DFT results

DFT-PBEsol predicts that PrTiGe (No. 129) ((100) in-plane biaxial strain of +0.8%) has a V/N of 21.1 Å^3/atom. Experimentally, unstrained PrTiGe (P4/nmm) has a volume of 22.24 Å³/atom (diffraction).